First-principles data

Task: estimate the r²SCAN+rVV10 result for rubidium metatitanate in Cmce.
Answer: E$_{form}$ -2.65 eV/atom

Task: estimate the HSE06 result for MgSb2O6 in P-31m.
Answer: E$_{form}$ -1.72 eV/atom
When MgSb2O6 (P42/mnm) is measured, the formation enthalpy is -1733 kJ/mol (at 298 K, from the Gibbs energy and entropy).

Q: What does r²SCAN give for Cl$_3$GaMg in R3m?
A: The E$_{form}$ is -1.55 eV/atom.

Task: estimate the r²SCAN+rVV10 result for BiPtSe in P213.
Answer: E$_{form}$ -0.39 eV/atom

Q: What does r²SCAN+rVV10 give for CoKO$_4$Ti in C2?
A: The E$_{form}$ is -2.39 eV/atom.

Task: estimate the r²SCAN result for titanium monosilicide in Cmcm.
Answer: E$_{form}$ -0.79 eV/atom
In experiments on TiSi (Pnma), the formation enthalpy is -143 kJ/mol, or -0.741 eV/atom (mass spectrometry).

Q: What does r²SCAN give for VFe2 in I4/mmm?
A: The E$_{form}$ is -0.13 eV/atom.

Task: estimate the vdW-DF-cx result for PbGe3S4 in Pm.
Answer: E$_{form}$ -0.38 eV/atom